{"compound": "Cu2SiS3", "space_group": "Cmc21", "measured": "Cu2SiS3 (Cc): band gap = 2.56 eV (powder)", "method": "B3LYP", "calculated VBM–CBM gap [eV]": 2.72}
{"compound": "Ti2SnO6", "space_group": "Pnnm", "method": "r²SCANh", "calculated VBM–CBM gap [eV]": 3.20}
{"compound": "tetragonal Bi1 Ga2 S4", "space_group": "P4/nnc", "method": "HSEsol", "calculated VBM–CBM gap [eV]": 3.23}
{"compound": "orthorhombic N2 O1 Zr6", "space_group": "Pnnm", "method": "DFT (r2SCAN)", "calculated VBM–CBM gap [eV]": 0.00}
{"compound": "orthorhombic Gd1 O3 Rb1 Zn1", "space_group": "Cmcm", "method": "hybrid DFT (HSE06)", "calculated VBM–CBM gap [eV]": 4.25}
{"compound": "half-Heusler ZrPtSn", "method": "DD-r²SCANH with spin-orbit coupling", "calculated VBM–CBM gap [eV]": 1.27}
{"compound": "orthorhombic Ba1 Cd1 S2", "space_group": "Pnma", "method": "hybrid DFT (HSE06)", "calculated VBM–CBM gap [eV]": 2.66}
{"compound": "monoclinic Mg3 S1 Se2", "space_group": "Cc", "method": "hybrid DFT (HSE06)", "calculated VBM–CBM gap [eV]": 3.85}